Calculated properties

CaB2ZrS3O3 [P1] | PBEsol (remark: without LO-TO splitting) | maximum zone-center phonon frequency (no LO-TO splitting) 1246 1/cm
Ge<sub>2</sub>S<sub>3</sub>Se [#6], +1% biaxial strain in the (100) plane | rVV10 (remark: without LO-TO splitting) | maximum zone-center phonon frequency (no LO-TO splitting) 336 1/cm
Ti2MoAl3 [Cmmm] | PBEsol (remark: without LO-TO splitting) | maximum zone-center phonon frequency (no LO-TO splitting) 340 1/cm
AuLa<sub>3</sub>S<sub>6</sub> [#2], -3.6% biaxial strain in the (001) plane | PET-OMat-S (machine-learned potential) (remark: without LO-TO splitting) | maximum zone-center phonon frequency (no LO-TO splitting) 349 1/cm
PoGa<sub>2</sub>S<sub>4</sub> [#87], +3.6% biaxial strain in the (001) plane, other dimensions held | r2SCAN (remark: without LO-TO splitting) | maximum zone-center phonon frequency (no LO-TO splitting) 398 1/cm
ZnAgPO<sub>4</sub> [#82] | r2SCAN (remark: without LO-TO splitting) | maximum zone-center phonon frequency (no LO-TO splitting) 1004 1/cm
ZnFr<sub>2</sub>F<sub>5</sub> [#123], -2% uniaxial strain along [110] | PBEsol (remark: without LO-TO splitting) | maximum zone-center phonon frequency (no LO-TO splitting) 460 1/cm
TiMnO<sub>3</sub>-I | PBEsol (remark: without LO-TO splitting) | maximum zone-center phonon frequency (no LO-TO splitting) 630 1/cm [experiment: highest zone-centre phonon 684 cm⁻¹ (ilmenite, ceramic, 300 K, Raman spectroscopy)]
InLa<sub>2</sub>MgN [#123] | SevenNet-l3i5 (machine-learned potential) (remark: without LO-TO splitting) | maximum zone-center phonon frequency (no LO-TO splitting) 364 1/cm
InPd<sub>2</sub>Li [#225] | PBEsol (remark: without LO-TO splitting) | maximum zone-center phonon frequency (no LO-TO splitting) 359 1/cm
CoRuTa [#194], +1.5% uniaxial strain along [0001] | MACE-MPA-0 (machine-learned potential) (remark: without LO-TO splitting) | maximum zone-center phonon frequency (no LO-TO splitting) 234 1/cm
C2H3AgClN [P21/m], at 6 GPa | PET-OMat-S+D3(BJ) (machine-learned potential) (remark: without LO-TO splitting) | maximum zone-center phonon frequency (no LO-TO splitting) 3073 1/cm